First-principles data

- calcium vanadium oxide Ca5VO6 [C2/m], -1% uniaxial deformation along [010]: MACE-MPA-0 (machine-learned potential) (remark: not the ground state) volume 13 Å³ per atom
- cubic double perovskite Ba2O6WZn: r²SCAN density 7.672 g/cm³, mean distance to the nearest neighbour 2.138 Å, lattice constant a 8.126 Å, mean distance from the Ba site to its 12 nearest neighbours 2.875 Å [lab value: a = 8.118 Å (powder XRD)]